Simulation summary

Within vdW-DF-C09, B2 LiAg (remark: without LO-TO splitting) is found to have a highest zone-center phonon frequency of 349 cm⁻¹.

ordered Sn$_{0.125}$Ge$_{0.125}$Si$_{0.75}$ (space group R3m, No. 160) was studied in LDA, where its elastic constant C33 equals 167.8 GPa, its elastic constant C44 equals 48.78 GPa, its Poisson's ratio (Hill average) equals 0.236, its Vickers hardness (empirical estimate) equals 8.062 GPa, its longitudinal speed of sound in a polycrystal equals 6.696 km/s and its transverse speed of sound in a polycrystal equals 3.937 km/s.

Within PBE, Zr$_{2}$CrB$_{2}$ (space group P4/mbm, No. 127) (+3% biaxial strain in the (001) plane) (remark: not the ground state) is found to have a lattice constant a of 6.394 Å, a lattice constant c of 3.349 Å, a density of 6.212 g/cm³, a mean distance to the nearest neighbour of 2.274 Å, a shortest distance from Zr to its first shell of neighbours of 2.539 Å and a longest distance from Zr to its first shell of neighbours of 2.874 Å.

Au$_{3}$Pd$_{3}$Sn$_{2}$ (space group Pm, No. 6) was studied in PBEsol (remark: doubtful: it includes the strain energy of another functional's geometry), where its formation energy equals -0.30 eV per atom.

Within PBEsol, Ru$_{2}$FeNi (space group C2/m, No. 12) (+2.4% biaxial strain in the (001) plane) is found to have a net magnetic moment of 0.56 μB per atom.

Hf$_{3}$Zr$_{3}$Al$_{6}$C$_{10}$ (space group P3m1, No. 156) was studied in PBE, where its volume equals 12.1 Å³ per atom.

IrCuAl$_{6}$ (space group P-6m2, No. 187) was studied in PBEsol, where its volume equals 15.3 Å³ per atom.

Al$_{3}$P$_{2}$As (space group P3m1, No. 156) was studied in PBEsol, where its hole mass (harmonic mean over directions) equals 0.306 m_e, its shear modulus (Hill average) equals 43.60 GPa, its Young's modulus (Hill average) equals 111.1 GPa, its elastic constant C11 equals 148.5 GPa and its elastic constant C12 equals 52.94 GPa.

YB$_{6}$ (space group Pm-3m, No. 221) was studied in LDA (remark: without LO-TO splitting), where its highest zone-center phonon frequency equals 1389 cm⁻¹.

γ-Zn$_{3}$P$_{2}$O$_{8}$ (space group P2$_{1}$/c, No. 14) (+4.5% shear strain between [001] and [010]) was studied in HSE06, where its computed smallest direct gap equals 5.699 eV.

Within PBEsol, Al$_{2}$Au (space group I4/mcm, No. 140) (+0.75% biaxial strain in the (110) plane) is found to have a volume of 17.3 Å³ per atom. When unstrained Al2Au (Fm-3m) is measured, the volume is 18.00 Å³/atom (diffraction).

LiCl (space group P6$_{3}$mc, No. 186) was studied in PBEsol+U, where its shear modulus (Hill average) equals 7.71 GPa, its Young's modulus (Hill average) equals 21.05 GPa, its elastic constant C11 equals 36.59 GPa, its elastic constant C12 equals 22.09 GPa and its elastic constant C13 equals 20.34 GPa. As measured, LiCl (NaCl structure, Fm-3m) has a Young's modulus of 47.97 GPa (polycrystal, 298 K, Voigt-Reuss-Hill average of single-crystal constants, from single-crystal elastic constants). As measured, LiCl (rock salt, Fm-3m) has a shear modulus of 20.04 GPa (300 K, Hill average of measured single-crystal constants, ultrasonic pulse).

AuCu$_{5}$Sn$_{4}$Bi$_{2}$ (space group Cm, No. 8) (-2.25% biaxial strain in the (001) plane) was studied in PBEsol, where its density of states within about 0.4 eV of the Fermi level equals 0.371 states/eV per atom and its mean in-plane stress, positive in tension equals -3.593 GPa.

CsLuC2O6 (space group C2/c) (+2% uniaxial strain along [100], other dimensions held) was studied in PBE, where its computed smallest direct gap equals 4.493 eV.

Within PBE, Y$_{2}$Mn$_{2}$N$_{3}$Cl$_{3}$ (space group P-6m2, No. 187) is found to have a net magnetic moment of 0.72 μB per atom.

CdZn$_{2}$S$_{3}$ (space group P3m1, No. 156) (-3% uniaxial strain along [11-20]) was studied in Stillinger-Weber (force field), where its energy relative to the unstrained cell equals 5.377 meV/atom and its uniaxial stress, positive in tension equals -2.449 GPa.

A 2D form of CuCl$_{2}$ (-3% uniaxial strain in its plane, at right angles to a shortest lattice vector) was studied in PBE (remark: doubtful), where its net magnetic moment equals 0.04 μB per atom.

A 2D form of CaH$_{2}$O$_{2}$ (+0.75% biaxial strain in its plane) was studied in MACE-MPA-0 (machine-learned potential), where its lowest optical phonon at the zone centre (negative if imaginary) equals 248.1 cm⁻¹.

LaScSi2O7 (space group C2) was studied in HSE06, where its computed band gap equals 6.57 eV.

Cu$_{8}$O$_{2}$SeS (space group F-43m, No. 216) (-2% biaxial strain in the (001) plane) was studied in PBEsol, where its volume equals 16.3 Å³ per atom.

Within PBE, WCrN (space group P4/nmm) (-1% uniaxial strain along [110]) is found to have a lattice constant a of 2.961 Å, a lattice constant c of 7.345 Å, a density of 12.88 g/cm³, a mean distance to the nearest neighbour of 2.066 Å, a shortest distance from Cr to its first shell of neighbours of 2.039 Å and a longest distance from Cr to its first shell of neighbours of 2.039 Å.

Within WC, YLuScAlO$_{6}$ (space group R3, No. 146) (remark: doubtful: it includes the strain energy of another functional's geometry) is found to have a formation energy of -3.45 eV per atom.

Within HSE06@PBE, ordered W$_{0.5}$Mo$_{0.5}$Te$_{2}$ (space group Pmmn, No. 59) (-0.75% uniaxial strain along [001]) is found to have a computed smallest direct gap of 1.287 eV.

Within vdW-DF-C09, PtAgCu$_{2}$ (space group R-3m, No. 166) (+0.8% uniaxial strain along [0001]) is found to have a density of states within about 0.2 eV of the Fermi level of 0.366 states/eV per atom.

WO2 (space group Fm-3m) was studied in PBE+D3(BJ), where its bulk modulus equals 310 GPa.

Pd2GeSi (space group P21/m) (+2.4% biaxial strain in the (001) plane, other dimensions held) was studied in PBEsol, where its computed band gap equals 0.00 eV.

Cu3Co (space group Imm2) was studied in MACE-MPA-0 (machine-learned potential), where its volume equals 11.7 Å³ per atom.

HfMoTe$_{4}$ (space group Pmn2$_{1}$, No. 31) was studied in r2SCAN+rVV10, where its computed band gap equals 0.00 eV.

Within r2SCAN+SOC, Ga$_{4}$P$_{2}$AsSb (space group R3m, No. 160) is found to have a shear modulus (Hill average) of 45.58 GPa, a Young's modulus (Hill average) of 112.7 GPa, an elastic constant C11 of 137.2 GPa, an elastic constant C12 of 41.92 GPa, an elastic constant C13 of 32.59 GPa and an elastic constant C33 of 153.3 GPa.

Within PBE, L11 CoPt (no spin) is found to have a volume of 13.2 Å³ per atom. Measurements on CoPt (P4/mmm) find a volume of 13.34 Å³/atom (diffraction).

Within PBEsol, YSc2InN4 (space group R-3m) (-1% biaxial strain in the (10-10) plane) is found to have a lattice constant a of 3.285 Å, a lattice constant c of 31.39 Å, a density of 5.985 g/cm³, a mean distance to the nearest neighbour of 2.267 Å, a shortest distance from Y to its first shell of neighbours of 2.358 Å and a longest distance from Y to its first shell of neighbours of 2.369 Å.

Within r²SCAN, CoNi$_{3}$ (space group Cmmm, No. 65) is found to have a computed band gap of 0.00 eV.